{"compound": "PdTa2Ti5", "space_group": "Fmm2, no. 42", "system": "O_i^×, 32-atom cell", "method": "r2SCAN", "largest shift of a host atom [Å]": 0.293}
{"compound": "Ga3CuAs2Te2", "space_group": "P-4m2, no. 115", "method": "optPBE-vdW", "calculated gap between filled and empty levels [eV]": 0.000}
{"compound": "2H-NiBaO3", "system": "Be_O, 1 in 18", "method": "r2SCAN+rVV10", "net spin moment of the cell [μB]": 2, "largest spin moment on one atom [μB]": 0.497}
{"compound": "MgAu2AgAl2", "space_group": "P-3m1", "system": "(10-10) surface, 15.5 Å film", "method": "BLYP", "density of states within about 0.2 eV of the Fermi level [states/eV per atom]": 0.344}
{"compound": "HgCa2Br6", "space_group": "C2/m, no. 12", "system": "2D sheet, 3 layers", "method": "r2SCAN+D3(BJ)", "mean distance to the nearest neighbour [Å]": 2.862, "height between the outermost atoms [Å]": 15.86, "mean spacing of the layers [Å]": 6.309}
{"compound": "ZrTiSe4", "space_group": "P2/m", "system": "Ca substituting for Ti, 1 in 4", "method": "OFR2", "density of states within about 0.4 eV of the Fermi level [states/eV per atom]": 0.333}
{"compound": "InZn2Au2", "space_group": "I4/mmm, no. 139", "method": "r2SCAN", "density of states within about 0.4 eV of the Fermi level [states/eV per atom]": 0.309}
{"compound": "Zn7Pt4Ba3", "space_group": "P-1, no. 2", "method": "r2SCAN", "density of states within about 0.4 eV of the Fermi level [states/eV per atom]": 0.401}
{"compound": "(10-10)-oriented TiTl2LiCl6 surface", "space_group": "P-3m1, no. 164", "system": "11.9 Å film", "method": "r2SCAN", "net magnetic moment [μB/atom]": 0.10}
{"compound": "Zr2Ti3NbN6", "space_group": "Pm", "method": "WC", "density of states within about 0.4 eV of the Fermi level [states/eV per atom]": 0.393}
{"compound": "(10-10)-oriented AlPt2Y surface", "space_group": "P63/mmc, no. 194", "system": "3.7 Å film", "method": "r2SCAN", "mean distance to the nearest neighbour [Å]": 2.586, "distance between the film's outermost nuclei [Å]": 2.535, "shortest distance between two atoms [Å]": 2.568}
{"compound": "(110)-oriented Co3Rh surface", "space_group": "P4/mmm, no. 123", "system": "3.6 Å film", "method": "r2SCAN", "remark": "doubtful: it includes the strain energy of another functional's geometry", "surface energy [J/m2]": 2.29}
{"compound": "NiWTi2", "space_group": "P4/mmm, no. 123", "method": "TM", "density of states within about 0.2 eV of the Fermi level [states/eV per atom]": 0.921, "mean Fermi velocity [10⁵ m/s]": 3.250}
{"compound": "RhY3Si3", "space_group": "P-1, no. 2", "method": "PBEsol", "density of states within about 0.4 eV of the Fermi level [states/eV per atom]": 0.595}
{"compound": "Pb2Cd2SnSe5", "space_group": "R-3m", "system": "(010) surface, 8.4 Å film", "method": "mBEEF", "electron affinity [eV]": 3.76}
{"compound": "BiO2", "space_group": "P-1, no. 2", "system": "Re_Bi (6-fold site), 1 in 12", "method": "PET-OMat-S (machine-learned potential)", "substitution energy [eV]": -3.77}
{"compound": "Pt2IrCr", "space_group": "P4/mmm, no. 123", "system": "Ga_Pt, 1 in 16", "method": "PBEsol+DMFT", "largest lasting moment of a d shell in the paramagnet [μB]": 2.895, "largest instantaneous moment of a d shell [μB]": 3.321}
{"compound": "Sr4Ga3Ge", "space_group": "Pmm2", "method": "vdW-DF2", "density of states within about 0.4 eV of the Fermi level [states/eV per atom]": 0.750}
{"compound": "PtCo2", "space_group": "Pnma, no. 62", "system": "v_Co^× (site 2 of 2), 24-atom cell", "method": "r2SCAN+rVV10", "density of states within about 0.4 eV of the Fermi level [states/eV per atom]": 0.814, "spin polarisation near the Fermi level [%]": -70.70, "net spin moment of the cell [μB]": 32.75, "largest spin moment on one atom [μB]": 2.156}
{"compound": "MnNi2Al4", "space_group": "R-3m", "system": "neutral Mn vacancy, 28-atom cell, from the pure elements", "method": "PBEsol", "formation energy [eV]": 0.25}
{"compound": "(10-11)-oriented Ni6Fe surface", "space_group": "R-3, no. 148", "system": "4.1 Å film", "method": "HSE06", "density of states within about 0.2 eV of the Fermi level [states/eV per atom]": 0.251, "largest spin moment on one atom [μB]": 3.308}
{"compound": "(100)-oriented AuPtLaSi2 surface", "space_group": "P4/nmm, no. 129", "system": "12.9 Å film", "method": "r2SCAN", "density of states within about 0.2 eV of the Fermi level [states/eV per atom]": 0.451}
{"compound": "Zn3NiLa2", "space_group": "Pmm2, no. 25", "method": "r2SCAN", "lattice constant a [Å]": 3.842, "lattice constant b [Å]": 4.462, "lattice constant c [Å]": 7.652}
{"compound": "(11-20)-oriented Co2Fe2Mn3 surface", "space_group": "R-3m, no. 166", "system": "4.8 Å film", "method": "HISS", "remark": "doubtful", "density of states within about 0.2 eV of the Fermi level [states/eV per atom]": 0.266}
{"compound": "tetragonal TiPbO3", "system": "Ge_Pb, 1 in 8", "method": "HSE06", "calculated widest gap near the Fermi level [eV]": 2.808, "calculated gap between filled and empty levels [eV]": 2.808}
{"compound": "AlZn3Pd4Sr2", "space_group": "P-4m2, no. 115", "method": "r2SCAN", "density of states within about 0.4 eV of the Fermi level [states/eV per atom]": 0.393}
{"compound": "(11-20)-oriented ordered Mg0.5Cd0.5Se0.75Te0.25 surface", "space_group": "R3m, no. 160", "system": "8.7 Å film", "method": "r2SCAN", "ionization energy [eV]": 5.89}
{"compound": "BiTa3K2Cs2O12", "space_group": "Fmmm, no. 69", "method": "PBEsol", "formation energy [eV/atom]": -2.25}
{"compound": "GaAlSe3", "space_group": "Cmc21", "method": "rev-vdW-DF2", "volume [Å³/atom]": 23.1}
{"compound": "CuRh5Ti4", "space_group": "P4/mmm, no. 123", "system": "Co_Cu, 1 in 4", "method": "r2SCAN", "density of states within about 0.4 eV of the Fermi level [states/eV per atom]": 0.862, "spin polarisation near the Fermi level [%]": -4.90, "net spin moment of the cell [μB]": 2.551, "largest spin moment on one atom [μB]": 2.174}
{"compound": "(010)-oriented InCd2CuSe4 surface", "space_group": "Cm, no. 8", "system": "4.2 Å film", "method": "HISS", "calculated smallest direct gap [eV]": 2.641, "observed": "bulk InCd2CuSe4 (alloy, F-43m): band gap 1.05 eV"}
{"compound": "(11-20)-oriented PtRuBaO6 surface", "space_group": "P312, no. 149", "system": "10.5 Å film", "method": "r2SCAN+rVV10", "largest spin moment on one atom [μB]": 1.566}